{"formula": "BaPtIn3", "sg": "P4/nmm", "case": "neutral In vacancy (next to 4 Pt), 30-atom cell, from the pure elements", "xc": "PET-OMat-S (machine-learned potential)", "E_form [eV]": 1.91}
{"formula": "LaAuS2", "sg": "R-3m", "case": "(10-10) surface, 7.7 Å film", "xc": "r²SCAN", "CBM depth below vacuum [eV]": 4.13}
{"formula": "Sc₃Sb₂Te", "sg": "P6₃/mmc, No. 194", "case": "neutral tellurium self-interstitial (Teᵢ), 48-atom cell", "xc": "r2SCAN+SOC", "mean density of states in a window of roughly ±0.4 eV centred on EF [states/eV per atom]": 0.403}
{"formula": "Ge2Si5", "sg": "C2/m", "case": "Al substituting for Si (site 3 of 5), 1 in 30", "xc": "HSE", "theoretical largest energy gap near the Fermi level [eV]": 0.951, "theoretical energy gap between occupied and unoccupied states [eV]": 0.000}
{"formula": "K₃NbSe₂Te₂ (110)", "sg": "Fmm2, No. 42", "case": "16.2 Å film", "xc": "r2SCAN+D3(BJ)", "theoretical bandgap [eV]": 1.63}
{"formula": "Mn₂Rh₆B", "sg": "Fm-3m, No. 225", "xc": "r2SCAN+rVV10", "mean density of states in a window of roughly ±0.2 eV centred on EF [states/eV per atom]": 0.962, "spin polarisation of the electronic states near the Fermi level [%]": 33.46, "maximum local spin moment [Bohr magnetons]": 4.141}
{"formula": "Cu₃P₂O₈", "sg": "R3, No. 146", "measured": "Cu3P2O8 (P-1): ordered moment = 0.68 μB (for Cu)", "xc": "r2SCAN-L", "remark": "not the ground state", "maximum local spin moment [Bohr magnetons]": 0.648}
{"formula": "Fe₅Ir (100)", "sg": "Cmmm, No. 65", "case": "8.1 Å film", "xc": "r²SCAN", "remark": "doubtful: it includes the strain energy of another functional's geometry", "surface energy σ [J/m2]": 2.52}